Calculated properties

formula, space group, case, experiment, functional, remark, result
2H-CuGaO2, No. 194, +2% uniaxial strain along [0001], "CuGaO2 (Pna21): optical gap 1.47 eV (at an unstated temperature, by diffuse reflectance, on a powder)", r2SCAN0, -, theoretical smallest direct gap 4.725 eV
Cu6SnMoS8, F-43m, -, -, HSE06, -, theoretical smallest direct gap 1.842 eV; hole mass (harmonic mean over directions) 0.622 m_e
La2STeH2, P-3m1, "+3% uniaxial strain along [1-100], other dimensions held", -, evGW0@r2SCAN, -, theoretical smallest direct gap 3.107 eV
ZnTiF6, No. 225, at 8 GPa, -, evGW0@r2SCAN, -, theoretical smallest direct gap 10.19 eV
In2GaAl2Sb5, No. 119, -, -, HSE06, -, theoretical smallest direct gap 0.973 eV
InGa2Sc3N6, No. 38, -2% biaxial strain in the (001) plane, -, HSE06, -, theoretical smallest direct gap 1.524 eV
kesterite Cu2ZnGeS4, No. 82, -, "band gap 1.85 eV (kesterite, direct)", LDA, -, theoretical smallest direct gap 0.697 eV
Sc6AsN5, P31m, +0.5% biaxial strain in the (0001) plane, -, HSE06, -, "theoretical smallest direct gap 2.743 eV; energy relative to the unstrained cell 0.356 meV/atom; mean in-plane stress, positive in tension 0.679 GPa"
Cd3Zn2Se3Te2, No. 8, "-2.25% uniaxial strain along [100], other dimensions held", -, HSE06, -, theoretical smallest direct gap 1.460 eV
Ba2CaSe3, No. 164, on the lattice of Ba2CaS3, -, r2SCAN0, -, theoretical smallest direct gap 3.900 eV
CdSn4Se5, No. 87, +1.5% biaxial strain in the (001) plane, -, HSE06, -, theoretical smallest direct gap 0.396 eV
GaBN2, No. 39, -, -, PBE0, -, theoretical smallest direct gap 5.421 eV
C7H7BrN2S, No. 2, at 2 GPa, -, r²SCAN, -, theoretical smallest direct gap 3.500 eV
AlAsO4, No. 20, -2% biaxial strain in the (001) plane, -, BLYP, -, theoretical smallest direct gap 4.378 eV
KYbBr3, Pm-3m, -, -, HSE06, 4f levels left out, theoretical smallest direct gap 5.362 eV; shear modulus (Hill average) 11.63 GPa; Young's modulus (Hill average) 29.81 GPa; elastic constant C11 53.13 GPa; elastic constant C12 7.55 GPa; elastic constant C44 7.15 GPa
MgSnP2O8, C2/m, +0.5% biaxial strain in the (010) plane, -, HSE06, -, theoretical smallest direct gap 4.983 eV